Simulation summary

ordered Cd0.5Zn0.5Se (R3m); PBEsol; G_Hill: 20.35 GPa; VRH Young's modulus: 54.52 GPa; energy per atom referenced to the P-4m2 structure: 11.53 meV/atom
ordered Cd0.25Zn0.75O (P3m1); PET-OMAD-S (machine-learned potential); G_Hill: 31.06 GPa; VRH Young's modulus: 86.27 GPa; elastic modulus C11: 167.2 GPa; elastic modulus C12: 105.7 GPa; elastic modulus C13: 102.0 GPa; elastic modulus C33: 214.6 GPa
CdHgSe2 (R3m); PET-OMat-S (machine-learned potential); G_Hill: 14.45 GPa; VRH Young's modulus: 38.96 GPa; elastic modulus C11: 66.93 GPa; elastic modulus C12: 32.91 GPa; elastic modulus C13: 28.34 GPa; elastic modulus C33: 70.70 GPa
Al3PSb2 (Imm2), on the lattice of Ga3PSb2; r2SCAN+D3(BJ); G_Hill: 38.17 GPa; VRH Young's modulus: 97.45 GPa; Poisson's ratio (Voigt–Reuss–Hill average): 0.277; longitudinal sound velocity vl (polycrystalline): 5.640 km s⁻¹; polycrystalline transverse sound velocity: 3.134 km s⁻¹
CdGeLi2Se4 (I-42m); PBE; G_Hill: 14.49 GPa; VRH Young's modulus: 37.98 GPa; elastic modulus C11: 50.36 GPa; elastic modulus C12: 32.33 GPa; elastic modulus C13: 25.24 GPa
CuIn4Pd (I422); PET-OMat-S (machine-learned potential); G_Hill: 13.10 GPa; VRH Young's modulus: 36.87 GPa; elastic modulus C11: 88.52 GPa; elastic modulus C12: 56.03 GPa; elastic modulus C13: 54.97 GPa; elastic modulus C33: 85.10 GPa
cubic perovskite CrO3Pb (Pm-3m), on the lattice of PbTiO3; PET-OMat-S (machine-learned potential); G_Hill: 27.08 GPa; VRH Young's modulus: 75.12 GPa; elastic modulus C11: 113.8 GPa; elastic modulus C12: 109.7 GPa; elastic modulus C44: 80.51 GPa; Poisson's ratio (Voigt–Reuss–Hill average): 0.387
Al2As3In (P3m1); PET-OMAD-S (machine-learned potential); G_Hill: 30.58 GPa; VRH Young's modulus: 78.79 GPa; elastic modulus C11: 108.5 GPa; elastic modulus C12: 41.94 GPa; elastic modulus C13: 34.06 GPa; elastic modulus C33: 121.4 GPa
Ti4PtNi3Si4 (Pm); MACE-MPA-0 (machine-learned potential); G_Hill: 88.93 GPa; VRH Young's modulus: 226.7 GPa; Poisson's ratio (Voigt–Reuss–Hill average): 0.275; longitudinal sound velocity vl (polycrystalline): 6.485 km s⁻¹; polycrystalline transverse sound velocity: 3.615 km s⁻¹; Debye temperature derived from elastic moduli: 500.5 K
GeMoSi (I4mm); MACE-MPA-0 (machine-learned potential); G_Hill: 143.7 GPa; VRH Young's modulus: 344.1 GPa; elastic modulus C11: 381.8 GPa; elastic modulus C12: 116.4 GPa; elastic modulus C13: 84.60 GPa; elastic modulus C33: 372.0 GPa
Co4Fe2GeIn (P4/nmm); PET-OMat-S (machine-learned potential); G_Hill: 61.29 GPa; VRH Young's modulus: 164.1 GPa; elastic modulus C11: 268.4 GPa; elastic modulus C12: 80.69 GPa; elastic modulus C13: 154.2 GPa; elastic modulus C33: 206.9 GPa
GePtRuSi (Pm); SevenNet-l3i5 (machine-learned potential); G_Hill: 41.88 GPa; VRH Young's modulus: 116.0 GPa
HfVW (Imma); SevenNet-0 (machine-learned potential); G_Hill: 28.40 GPa; VRH Young's modulus: 81.01 GPa
AlGa4InP6 (Cm); GFN1-xTB (tight binding); G_Hill: 36.83 GPa; VRH Young's modulus: 94.23 GPa
FMgNZn (P-6m2); SevenNet-0 (machine-learned potential); G_Hill: 39.77 GPa; VRH Young's modulus: 106.8 GPa; elastic modulus C11: 180.7 GPa; elastic modulus C12: 122.4 GPa; elastic modulus C13: 71.64 GPa; elastic modulus C33: 150.5 GPa
ordered Mg0.5Cd0.5SnO3 (R3); SevenNet-l3i5+D3(BJ) (machine-learned potential); G_Hill: 58.21 GPa; VRH Young's modulus: 153.3 GPa; elastic modulus C11: 262.1 GPa; elastic modulus C12: 128.9 GPa; elastic modulus C13: 82.23 GPa; elastic modulus C33: 181.5 GPa
Fe2PtPd (P4/mmm); EAM (force field); G_Hill: 58.47 GPa; VRH Young's modulus: 159.1 GPa; elastic modulus C11: 293.2 GPa; elastic modulus C12: 117.5 GPa; elastic modulus C13: 169.8 GPa; elastic modulus C33: 212.6 GPa
Ge2O8PbSi (P2); SevenNet-l3i5 (machine-learned potential); G_Hill: 65.22 GPa; VRH Young's modulus: 173.3 GPa; Poisson's ratio (Voigt–Reuss–Hill average): 0.329; longitudinal sound velocity vl (polycrystalline): 6.093 km s⁻¹; polycrystalline transverse sound velocity: 3.079 km s⁻¹; Debye temperature derived from elastic moduli: 473.4 K
C2TiV (P4/mmm); PET-OMat-S (machine-learned potential); G_Hill: 194.0 GPa; VRH Young's modulus: 472.7 GPa; elastic modulus C11: 528.0 GPa; elastic modulus C12: 175.7 GPa; elastic modulus C13: 130.9 GPa; elastic modulus C33: 587.6 GPa
WZ indium phosphide; r2SCAN+D3(BJ); G_Hill: 34.23 GPa; VRH Young's modulus: 88.54 GPa; elastic modulus C11: 120.8 GPa; elastic modulus C12: 52.57 GPa; elastic modulus C13: 38.79 GPa [experiment: InP (F-43m): shear modulus = 34 GPa, Young's modulus = 86 GPa]
zinc-blende lithium bromide; PBE+D3; G_Hill: 6.56 GPa; VRH Young's modulus: 17.99 GPa; elastic modulus C11: 27.72 GPa; elastic modulus C12: 21.03 GPa; elastic modulus C44: 10.27 GPa [experiment: LiBr (NaCl structure, Fm-3m): Young's modulus = 37.67 GPa (polycrystal, 298 K, Voigt-Reuss-Hill average of single-crystal constants, from single-crystal elastic constants); LiBr (rock salt, Fm-3m): shear modulus = 14.7 GPa (300 K, Hill average of single-crystal elastic constants, ultrasonic pulse)]
zinc-blende mercury selenide (F-43m); SevenNet-0 (machine-learned potential); G_Hill: 9.10 GPa; VRH Young's modulus: 25.47 GPa; elastic modulus C11: 48.67 GPa; elastic modulus C12: 38.45 GPa; elastic modulus C44: 13.40 GPa; Poisson's ratio (Voigt–Reuss–Hill average): 0.399 [experiment: shear modulus = 14.8 GPa (isotropic average of measured elastic constants), C11 = 61 GPa (300 K), C12 = 43.07 GPa (300 K, 10 MHz ultrasonic pulse-echo), C44 = 22 GPa (single crystal, 298 K), Poisson's ratio = 0.361 (isotropic average of measured elastic constants)]
ordered Ba0.5Sr0.5ZrO3 (P4/mmm); PBE; G_Hill: 91.21 GPa; VRH Young's modulus: 227.9 GPa; elastic modulus C11: 301.4 GPa; elastic modulus C12: 78.06 GPa; elastic modulus C13: 76.12 GPa
Ge4Li9 (P6_3/mmc); PET-OMAD-S (machine-learned potential); G_Hill: 24.61 GPa; VRH Young's modulus: 59.68 GPa; elastic modulus C11: 69.39 GPa; elastic modulus C12: 29.03 GPa; elastic modulus C13: 2.44 GPa; elastic modulus C33: 105.2 GPa
ordered RuGe0.5Si0.5 (P2_1); PBE; G_Hill: 89.88 GPa; VRH Young's modulus: 232.5 GPa
ordered AsSbSe0.5Te2.5 (Cm); PET-OMAD-S (machine-learned potential); G_Hill: 18.42 GPa; VRH Young's modulus: 47.70 GPa
bcc Fe (Im-3m), started as Fmmm; EAM (force field); G_Hill: 80.08 GPa; VRH Young's modulus: 209.0 GPa; elastic modulus C11: 241.2 GPa; elastic modulus C12: 147.2 GPa; elastic modulus C44: 114.4 GPa; energy relative to the body-centred cubic (bcc) structure: 0.00 meV/atom [experiment: shear modulus = 83 GPa (298 K), Young's modulus = 211 GPa (electrolytic iron), C11 = 230 GPa (single crystal, 300 K), C12 = 140 GPa (α, 298 K), C44 = 112 GPa (α, single crystal, 293 K, ultrasonic)]
Al2Cu5Pt (R-3m); EAM (force field); G_Hill: 25.88 GPa; VRH Young's modulus: 71.36 GPa; elastic modulus C11: 173.9 GPa; elastic modulus C12: 74.67 GPa; elastic modulus C13: 47.85 GPa; elastic modulus C33: 194.9 GPa
Ge8Hf2NbW (Pmmm); PET-OMAD-S (machine-learned potential); G_Hill: 85.89 GPa; VRH Young's modulus: 213.0 GPa
Fe5Mn3 (Im-3m); MEAM (force field); G_Hill: 77.89 GPa; VRH Young's modulus: 201.0 GPa; elastic modulus C11: 221.2 GPa; elastic modulus C12: 129.2 GPa; elastic modulus C44: 110.9 GPa; Poisson's ratio (Voigt–Reuss–Hill average): 0.290
SeTe5Zn6 (P3m1); MACE-MPA-0 (machine-learned potential); G_Hill: 20.85 GPa; VRH Young's modulus: 54.45 GPa; elastic modulus C11: 80.38 GPa; elastic modulus C12: 33.43 GPa; elastic modulus C13: 26.74 GPa; elastic modulus C33: 85.87 GPa
Hf2MoRu3Si3 (Amm2); PET-OMAD-S (machine-learned potential); G_Hill: 103.8 GPa; VRH Young's modulus: 268.1 GPa; Poisson's ratio (Voigt–Reuss–Hill average): 0.291; longitudinal sound velocity vl (polycrystalline): 5.794 km s⁻¹; polycrystalline transverse sound velocity: 3.143 km s⁻¹; Debye temperature derived from elastic moduli: 425.7 K